[r2SCAN] Sc4HfZrO10 (Amm2, No. 38): hole mass (harmonic mean over directions) = 1.611 m_e
[r²SCAN+D4] 3R-GaSe, neutral Se monovacancy (site 2 of 2), 52-atom cell, Se-rich (remark: doubtful: it includes the strain energy of another functional's geometry): formation energy = 3.21 eV
[r2SCAN] infinite-layer CaCuO2, Cu-site Ag, 25% Ag: density of states within about 0.4 eV of the Fermi level = 0.168 states/eV per atom
[r²SCAN+rVV10] GaP, slab cut parallel to the (11-20) plane, about 8 Å thick: ionization energy = 5.81 eV
[PBEsol] NiPt (R-3m, No. 166), (10-10) slab, 6.2 Å film: mean distance to the nearest neighbour = 2.501 Å, distance between the film's outermost nuclei = 5.227 Å, shortest distance between two atoms = 2.422 Å
[PW91] rock-salt TiN, (001) slab, 6.4 Å film (remark: doubtful: it includes the strain energy of another functional's geometry): surface energy = 1.24 J/m²
[MS2] InGa5P3Sb2As (Pm, No. 6): hole mass (harmonic mean over directions) = 0.139 m_e
[HSE06] Cs2Rb2Cl3Br (Pmm2, No. 25), neutral interstitial Rb, under +0.8% of biaxial strain in the (100) plane ({110} on the underlying tetragonal axes), 32-atom cell (remark: doubtful): net spin moment of the cell = 1 μB
[PBE] L12 PdNi3 (Pm-3m), Au substituting for Ni, 4.17% Au: density of states within about 0.4 eV of the Fermi level = 1.545 states/eV per atom, spin polarisation near the Fermi level = -63.27 %, net spin moment of the cell = 17.53 μB, largest spin moment on one atom = 0.708 μB
[PBE] Au2In3Sb (R3m, No. 160), Au-site Cd (next to 5 In and 3 Sb), 1 in 8 (remark: doubtful: it includes the strain energy of another functional's geometry): substitution energy = 0.51 eV
[PBEsol] Te8Se (C2, No. 5), (100) slab, 11.1 Å film: theoretical band gap = 0.58 eV
[LDA] C15 LaRu2 (Fd-3m), neutral Ru-on-La antisite, 24-atom cell: density of states within about 0.4 eV of the Fermi level = 1.399 states/eV per atom
[PBEsol] TiMoSi2 (P2_1/m, No. 11), (100) slab, 9.7 Å film: density of states within about 0.2 eV of the Fermi level = 0.696 states/eV per atom
[revPBE+D3(BJ)] ordered InSe0.75S0.25, ultrathin sheet (remark: doubtful): ionization energy = 5.66 eV
[HSE03] Mg2Hg3STe4 (Cm, No. 8), neutral S antisite on the Te site (site 2 of 4), 30-atom cell: theoretical widest gap near the Fermi level = 0.721 eV, theoretical gap between filled and empty levels = 0.721 eV
[PBE] cubic K3Sb, (110) slab, 11.9 Å film (remark: doubtful: it includes the strain energy of another functional's geometry): surface energy = 0.21 J/m²
[RPBE] RuOCl2, sheet, under -1% of biaxial strain in its plane: density of states within about 0.4 eV of the Fermi level = 0.257 states/eV per atom
[HSE06@PBE] ordered In0.5Ga0.5N (P3m1, No. 156): theoretical band gap = 1.51 eV; vs measured: In0.5Ga0.5N (alloy, wurtzite, P63mc): band gap 1.75 eV (film, 295 K, optical absorption)
[HSE06@PBE] HfSiO4 (I41/amd), (110) surface, 4.7 Å film: ionization energy = 9.11 eV
[PBEsol] ordered Si0.5Ge0.5 (P1, No. 1), neutral Ge monovacancy (site 3 of 4), 32-atom cell: mean outward shift of the defect site's first shell of neighbours = -0.626 Å, largest shift of a host atom = 2.157 Å
[PBE] Fe2Ni3 (C2/m), (100) surface, 10.8 Å film: mean distance to the nearest neighbour = 2.454 Å, distance between the film's outermost nuclei = 9.861 Å, shortest distance between two atoms = 2.403 Å
[PBE] cubic BP, neutral P antisite on the B site, 54-atom cell, P-rich (remark: doubtful): formation energy = 2.65 eV
[PBE] MoTaS4 (P-6m2), As substituting for S (next to 3 Ta), 1 in 16: density of states within about 0.4 eV of the Fermi level = 0.365 states/eV per atom
[PW91] ZnS2 (Pa-3, No. 205): volume = 18.2 Å³ per atom
[PBE] Heusler Ni2MnSn (Fm-3m), (110) surface, 6.3 Å film: work function = 4.24 eV
[PBE] face-centered tetragonal In: volume = 27.4 Å³ per atom; vs measured: volume 25.49 Å³/atom (diffraction)
[r2SCAN] AgCuAl2 (Pmmm, No. 47), neutral Al monovacancy, 32-atom cell, from the pure elements: formation energy = 0.09 eV
[rev-vdW-DF2] CsH2PO4 (P2_1/m, No. 11), neutral Cs monovacancy, 32-atom cell: net spin moment of the cell = 1 μB
[MACE-MPA-0 (machine-learned potential)] Mg2ZnO3 (P21/m), neutral O vacancy (next to 5 Mg and 1 Zn), 24-atom cell, from the pure elements: formation energy = 6.54 eV
[HSE06] Na6SbBi (P-6m2, No. 187), (11-20) slab, 13.4 Å film: electron affinity = 3.31 eV
[LDA] HfSn2Se6 (C2/m, No. 12), neutral interstitial Se, 27-atom cell, from the pure elements (remark: doubtful: it includes the strain energy of another functional's geometry): formation energy = 0.81 eV
[PBE] CaCd3C4O12 (P-1, No. 2) (remark: doubtful): hole mass (harmonic mean over directions) = 3.343 m_e